How well do first-principles methods describe Sr2FeO3Cl (P4/nmm)?

Volume: calculated: DFT-PBE 16.26 Å³/atom; r²SCAN+U+rVV10 15.61 Å³/atom; r²SCAN+D3(BJ) 15.68 Å³/atom; PET-OMat-S (machine-learned potential) 16.45 Å³/atom; r²SCAN+U 15.86 Å³/atom; DFT-PBEsol 15.36 Å³/atom; rev-vdW-DF2 15.6 Å³/atom; DFT (r2SCAN) 15.78 Å³/atom; r²SCAN+rVV10 15.54 Å³/atom | experiment: 15.72 Å³/atom (diffraction)
Lattice constant c: calculated: r²SCAN+D3(BJ) 14.22 Å; DFT (r2SCAN) 14.35 Å; DFT-PBEsol 14.29 Å | experiment: 14.297 Å
Néel temperature: calculated: DFT (r2SCAN) 349 K | experiment: 311 K (roughly, by Mössbauer spectroscopy, on a powder)
Lattice constant a: calculated: DFT-PBEsol 3.879 Å; r²SCAN+D3(BJ) 3.928 Å; DFT (r2SCAN) 3.938 Å | experiment: 3.924 Å (diffraction); 3.92 Å